First-principles data

At the GGA-PBEsol level, Rh3Pt (Pm-3m, cubic) shows a speed of sound (longitudinal, polycrystalline) of 5.775 km/s, a transverse acoustic velocity vT in polycrystalline form of 3.209 km/s and a Debye temperature ΘD from the average sound velocity of 443.1 K.

According to PBE0, lanthanum yttriate (P3m1, trigonal) (at a pressure of 6 GPa) has a calculated energy band gap of 6.39 eV.

At the GFN1-xTB (tight binding) level, GeSi3 (P3m1, trigonal) (-1% biaxial strain parallel to (0001)) shows a strain energy per atom of 2.592 meV atom⁻¹ and a mean biaxial stress (tension positive) of -1.845 GPa.

At the GGA-PBEsol level, RuCu2Al (P-3m1, trigonal) shows a volume per atom of 12.7 Å3/atom.

According to r²SCAN, NaAg2Sb (Fm-3m, cubic) (remark: doubtful: it includes the strain energy of another functional's geometry) has an enthalpy of formation of -0.14 eV atom⁻¹.

According to GGA-PBEsol, antifluorite dipotassium selenide (Fm-3m, cubic) has a modulus of rigidity (Hill average) of 8.80 GPa, an E_VRH of 22.71 GPa, an elastic modulus C11 of 31.38 GPa, an elastic modulus C12 of 11.39 GPa and an elastic modulus C44 of 8.08 GPa.

According to PET-OMAD-S (machine-learned potential), ε-titanium(II) hydride has a modulus of rigidity (Hill average) of 18.02 GPa, an E_VRH of 51.81 GPa, an elastic modulus C11 of 202.4 GPa, an elastic modulus C12 of 98.24 GPa, an elastic modulus C13 of 135.0 GPa and an elastic modulus C33 of 135.9 GPa.

At the GGA-PBEsol level, AlTaCN (P3m1, trigonal) shows an enthalpy of formation of -0.50 eV atom⁻¹.

According to r²SCAN, Be (P63/mmc) has a ρ0λ along c of 25.73 10⁻¹⁶ Ω m².

At the GGA-PBEsol level, BaAlGa (P-6m2, hexagonal) (remark: without LO-TO splitting) shows a highest-frequency Γ mode without LO–TO splitting of 269 cm-1.

According to vdW-DF2, titanium diantimonide (I4/mcm, tetragonal) (+1% biaxial strain parallel to (001)) has a volume per atom of 25.3 Å3/atom. In experiments on unstrained TiSb2 (I4/mcm), the volume is 21.51 Å³/atom (293 K, diffraction).

At the GGA-PBEsol level, Na7LiS4 (P-43m, cubic) shows a density of 1.859 g cm⁻³, an average distance from each atom to its closest neighbor of 2.752 angstrom, a cell length a of 6.419 angstrom, an average distance d_avg from Li to the 4 nearest atoms of 2.695 angstrom and an average distance d_avg from Na to the 4 nearest atoms of 2.793 angstrom.

At the GGA-PBEsol level, AgAl (P-3m1, trigonal) shows a lowest Γ-point phonon frequency excluding acoustic modes (imaginary reported as negative) of 57.45 cm-1, a basal-plane ρe-ph at 300 K of 7.342 μΩ-cm, a c-axis resistivity due to electron-phonon scattering at 300 K of 9.614 μΩ-cm, an electron-phonon interaction constant lambda of 0.351 and an electron MFP at 300 K of 17.74 nm.

According to PET-OMAD-S (machine-learned potential), YRh3Al (Pm-3m, cubic) has a lowest Γ-point phonon frequency excluding acoustic modes (imaginary reported as negative) of -103.2 cm-1.

According to GGA-PBEsol, body-centered cubic vanadium metal has a B0 of 198 GPa. Experimentally, it has a bulk modulus of 161.9 GPa (isothermal).

At the LDA level, Ti2Fe (I4/mcm, tetragonal) shows a volume per atom of 14.0 Å3/atom.